Computed values

orthorhombic MgV2O5 (#63), at p = 12 GPa / SevenNet-l3i5 (machine-learned potential) (remark: doubtful: it relaxed to a cell whose proportions differ from the given one's by over 8%) / volume: 10.7 Å^3/atom
D022 ZrAl3 / RPA@r2SCAN / formation energy: -0.49 eV/atom; vs measured: ZrAl3 (D023 tetragonal (tI16), I4/mmm): formation enthalpy = -206.4 kJ/mol, or -0.5348 eV/atom (298 K, solution calorimetry in liquid Al)
orthorhombic Ca2Co2Cu (#71), up-up-down spin configuration / r2SCAN meta-GGA / net magnetization: 0.15 Bohr magnetons per atom
trigonal ordered Cd0.5Hg0.5S0.25Se0.75 (#156) / Stillinger-Weber (force field) / volume: 27.2 Å^3/atom
Ni3Li (Pmm2) / DFT-LDA / bulk modulus B_0: 171 GPa
rhombohedral ordered Cd0.25Zn0.75Se0.75Te0.25 (#160) / DFT (PBEsol) / volume: 25.2 Å^3/atom
monoclinic Mn2Au4Pd3 (#12) / PET-OMat-S (machine-learned potential) (remark: not the ground state) / bulk modulus B_0: 129 GPa
cubic ScLi4Sn (#216) / DFT-LDA (remark: doubtful: it includes the strain energy of another functional's geometry) / formation energy: -0.16 eV/atom
trigonal PtNiCu2Al6 (#156) / r2SCAN meta-GGA / unit-cell parameter a: 4.140 Å / length of lattice vector c: 9.899 Å / calculated density: 6.133 g/cm^3 / average nearest-neighbor distance: 2.433 Å
monoclinic C4H2N4S4 (#15), at p = 6 GPa / DFT-LDA / volume: 10.8 Å^3/atom; vs measured: C4H2N4S4 (C2/c) at ambient pressure: volume = 15.05 Å³/atom (291 K, diffraction)
orthorhombic In5N2Sb3 (#44) / r2SCAN meta-GGA / volume: 23.6 Å^3/atom
trigonal Ba3La6CoCu2 (#162) / vdW-DF-cx / N(E) within ~0.4 eV of E_F: 1.568 states/eV per atom
monoclinic ordered Zr0.5Ti0.5Te2 (#10), (100) plane strained biaxially by +1.2% / r2SCAN+D3(BJ) / volume: 29.3 Å^3/atom
tetragonal CSe2 (#136), at a pressure of 0.5 GPa, P41212 starting geometry / G0W0+BSE / lowest direct exciton binding energy: 1.590 eV
orthorhombic Cu12Ga3Ge (#42) / DFT (PBEsol) / N(E) within ~0.4 eV of E_F: 0.299 states/eV per atom
La3RuSn (Pm-3m) / vdW-DF-cx / lowest zone-center optical phonon frequency (negative if imaginary): 34.26 1/cm
ZrSn3Se8 (Cm), on the lattice of ZrSn3S8 / r2SCAN+D3(BJ) / theoretical bandgap: 0.00 eV
monoclinic Ba2CaMgCd2N2As2 (#8) / DFT-LDA / N(E) within ~0.2 eV of E_F: 0.051 states/eV per atom
triclinic C6H22Br4N2Sn (#2), at p = 2 GPa / r2SCAN meta-GGA / theoretical E_g (direct): 4.601 eV
monoclinic Ta3Ir2PdGaAlIn (#6), [001] axis strained uniaxially by +0.75% / OFR2 / N(E) within ~0.2 eV of E_F: 0.451 states/eV per atom
3R-AgGaO2 / BLYP / volume: 13.1 Å^3/atom; vs measured: AgGaO2 (Pna21): volume = 13.59 Å³/atom (293 K, diffraction)
ZnTe (P6422), -3% biaxial strain in the (10-10) plane / SG4 / conduction-band effective mass: 0.06 m₀; vs measured: unstrained ZnTe (F-43m): electron mass = 0.13 m_e
orthorhombic ordered AlP0.4As0.2Sb0.4 (#44) / DFT (PBEsol) (remark: doubtful: it relaxed to a cell whose proportions differ from the given one's by over 8%) / theoretical bandgap: 0.60 eV
C4H2N10O7 (Pc), at 6 GPa / r2SCAN+D3(BJ) (remark: doubtful) / conduction-band effective mass: 3.53 m₀
tetragonal Sr2Pt3AuSn4 (#115) / DFT (PBEsol) / volume: 23.1 Å^3/atom
orthorhombic Cu2CdSiSe2Te2 (#42) / DFT (PBEsol) / volume: 24.6 Å^3/atom
bcc SF6, at p = 6 GPa / LC-ωPBE / theoretical E_g (direct): 15.52 eV
OsSn2 (I4/mcm) / DFT (PBEsol) / volume: 19.5 Å^3/atom
trigonal InAl2N2Sb (#156) / N12-SX / theoretical bandgap: 0.00 eV
tetragonal PbCuSeF (#129) / GW (G0W0 from HSE06) / theoretical E_g (direct): 1.712 eV
cubic Pt7In (#225) / DFT (PBEsol) / formation energy: -0.18 eV/atom
Ge7Si (P-4m2), +2% uniaxial strain along [100], other dimensions held / DFT (PBEsol) / E(ε) − E(0): 3.781 meV/atom / uniaxial stress (tension positive): 2.546 GPa